Simulation summary

Compound, Space group, expt., Functional, Remark, Result
SiSe, "Cmc21, orthorhombic", -, DFT-HSE06, -, computed direct band gap 1.76 eV; computed SOC-corrected band gap 1.75 eV
S12CO2, "R-3m, rhombohedral", -, DFT-HSE06, -, computed direct band gap 3.50 eV
B2O3, "R-3, rhombohedral", -, DFT-HSE06, -, computed direct band gap 6.66 eV
Zn5MgO6, "P31m, trigonal", -, DFT-HSE06, -, computed direct band gap 2.92 eV; ρ 5.19 g cm⁻³; E_hull (compound itself excluded from the hull) 12 meV atom⁻¹
ordered Hg0.5Zn0.5SiAs2, "I-4, tetragonal", -, DFT-HSE06, -, computed direct band gap 1.43 eV; computed SOC-corrected band gap 1.32 eV
TaDyCa2O6, "P21/c, monoclinic", -, DFT-HSE06, 4f levels left out, computed direct band gap 5.71 eV
Cd5S5HCl, "Pmn21, orthorhombic", -, HSE06+D3, -, computed direct band gap 2.29 eV; computed SOC-corrected band gap 2.28 eV; E_hull (compound itself excluded from the hull) 12 meV atom⁻¹
GdTiTaO6, Pnc2, -, DFT-HSE06, -, computed direct band gap 5.18 eV
Mg3Cs2O4, "Ibam, orthorhombic", -, DFT-HSE06, -, computed direct band gap 4.80 eV; computed SOC-corrected band gap 4.80 eV; ρ 4.21 g cm⁻³; E_hull (compound itself excluded from the hull) 99 meV atom⁻¹
srilankite Ti2ZrO6, -, -, DFT-HSE06, -, computed direct band gap 4.89 eV; computed SOC-corrected band gap 4.86 eV
Ba4LiSbTe3, "P3m1, trigonal", -, DFT-HSE06, -, computed direct band gap 1.98 eV; computed SOC-corrected band gap 1.40 eV
SnMgAg2O4, "C2/c, monoclinic", -, DFT-HSE06, -, computed direct band gap 2.20 eV
Cs3TaP8, I4/mcm, -, DFT-HSE06, -, computed direct band gap 2.12 eV; computed SOC-corrected band gap 2.04 eV
Nb2BaO6, "Fddd, orthorhombic", "Nb2BaO6 (phase not stated): density = 5.44 g/cm³; Nb2BaO6 (C2221): band gap = 3.84 eV (powder, diffuse reflectance), band gap = 3.77 eV (powder, diffuse reflectance)", DFT-HSE06, -, computed direct band gap 5.02 eV; computed SOC-corrected band gap 4.87 eV; ρ 5.10 g cm⁻³; E_hull (compound itself excluded from the hull) 43 meV atom⁻¹
MoHgTe2, "P-6m2, hexagonal", -, r2SCAN+rVV10, -, computed direct band gap 1.21 eV
AlMg2CaSrLiN4, "C2/m, monoclinic", -, DFT-HSE06, -, computed direct band gap 2.73 eV; computed SOC-corrected band gap 2.73 eV
half-Heusler AlLiGe, -, -, DFT-HSE06, -, computed direct band gap 2.15 eV; computed SOC-corrected band gap 0.34 eV
CuInZrSe2S, Cmcm, -, DFT-HSE06, -, computed direct band gap 0.58 eV; computed SOC-corrected band gap 0.57 eV
Ba3SiTeSe4, "I4/mcm, tetragonal", -, DFT-HSE06, -, computed direct band gap 2.22 eV
Sc3Li2RbO6, "R3m, rhombohedral", -, DFT-HSE06, -, computed direct band gap 5.93 eV
BeZnGe2N4, "I-4, tetragonal", -, DFT-HSE06, -, computed direct band gap 3.86 eV; computed SOC-corrected band gap 3.86 eV
NbGaBa2O6, "P63/mmc, hexagonal", -, DFT-HSE06, -, computed direct band gap 3.41 eV; computed SOC-corrected band gap 3.36 eV
SnMn2O6, "Pbcn, orthorhombic", -, DFT-HSE06, -, computed direct band gap 3.11 eV
ZnTa2O6, P42/mnm, ZnTa2O6 (Pbcn): band gap = 4.36 eV, DFT-HSE06, -, computed direct band gap 4.51 eV